compound; symmetry; case; theory; remark; V/N [Å3/atom]; experiment
NaSbZn; P4/nmm, no. 129; (001)-plane biaxial strain: -1.5%; r2SCAN; -; 23.8; unstrained NaSbZn (P4/nmm): volume = 24.61 Å³/atom (diffraction)
Mo6Ta2W; C2/m, no. 12; -1% [001] uniaxial strain; r2SCAN; -; 16.1; -
N; C222_1, no. 20; -; PET-OMAD-S+D3(BJ) (machine-learned potential); doubtful: it relaxed to a cell whose proportions differ from the given one's by over 8%; 23.0; -
C8H7NS2; P2_1, no. 4; -; HSE06+D3; -; 11.6; -
Al2Ti; I4_1/amd, no. 141; -; MACE-MPA-0 (machine-learned potential); -; 15.8; Al2Ti (Cmmm): volume = 16.09 Å³/atom (diffraction)
Ti2SiMoC4; P3m1; -3% biaxial strain in the (0001) plane; MACE-MPA-0 (machine-learned potential); -; 12.0; -
Li4FeN2; Immm; -; HSE06; doubtful: this method may have relaxed the cell to another structure than the given one; 12.7; -
ordered In0.75Ga0.25Te0.5Se0.5; R3m, no. 160; (0001)-plane biaxial strain: +2.4%; HSE06+D3; -; 32.8; -
AlAs4B3; R3m, no. 160; +1% [1-100] uniaxial strain; PBEsol; -; 15.8; -
FeCoPd4Cu10; C2/m; -; PBEsol; -; 12.3; -
C8H12Se4; P-1, no. 2; -; HSE06+D3(BJ); -; 11.9; -
CO2-III; -; (010)-plane biaxial strain: +1.5%; PBEsol+D3; doubtful: the cell isn't fully relaxed; 13.4; unstrained CO2 (Pa-3): volume = 14.82 Å³/atom (150 K, diffraction)
C14H18Br2At2N2; P-1; -; LDA; -; 11.5; -
MoSiZr; Pnma, no. 62; -; PET-OMat-S (machine-learned potential); -; 17.0; -
HfRb4S4; I-42m, no. 121; under 4 GPa; HSE06; -; 33.4; -
AlLu4Mg3; P4/mmm, no. 123; (001)-plane biaxial strain: -1.2%; HSE06; -; 24.8; -
CdCu2GeS2Te2; Ama2, no. 40; (100)-plane biaxial strain: +0.8%; PBEsol; -; 23.7; -
A15 Mo3Si; Pm-3n; -3% uniaxial strain along [001]; PBEsol; -; 14.1; unstrained Mo3Si (Pm-3n): volume = 14.64 Å³/atom (diffraction)
Hf4TaC5; I4/m; -; r2SCAN+SOC; -; 12.1; -
PbSiAs2; I-42d; -; vdW-DF-cx; -; 25.0; -
Na2Se3Si; Cmc2_1, no. 36; (001)-plane biaxial strain: +1%; PBEsol; -; 27.9; -
InN2Zr; Imma, no. 74; -; r2SCAN; -; 12.6; -
CaZn; Pm-3m, no. 221; -; TM; -; 23.9; -
AuInNi; Imma, no. 74; -; PBEsol; -; 18.0; -